First-principles data

optB86b-vdW predicts that In4C2Ge (space group R3m) has a calculated E_gap of 0.0 eV.

In experiments on WS2 (R3m), the electronic permittivity is 19 (3R, in the basal plane, 298 K, derived from reflectance at 0.83 um). In experiments on WS2 (P63/mmc), the refractive index is 3.75 (at 1550 nm, in the basal plane, spectroscopic ellipsometry). PBE+D3(BJ) predicts that 3R-WS₂ has a lowest zone-centre optic mode frequency (negative when imaginary) of 295.8 cm^-1, a relative permittivity ε_r (electronic contribution, averaged over directions) of 11.78 and a long-wavelength refractive index n_∞ averaged over polarisation directions of 3.433.

MACE-MPA-0+D3(BJ) (machine-learned potential) predicts that Y₂Te₂S (space group R-3m, no. 166) has an average volume per atom of 29 Å³/atom.

MACE-MPA-0 (machine-learned potential) gives Hf₃Zr₄Sn (space group Pmm2, no. 25) (+1.5% uniaxial strain along [001]) an E_strained − E_unstrained of 1.310 meV per atom and a tension-positive uniaxial stress of 1.227 GPa.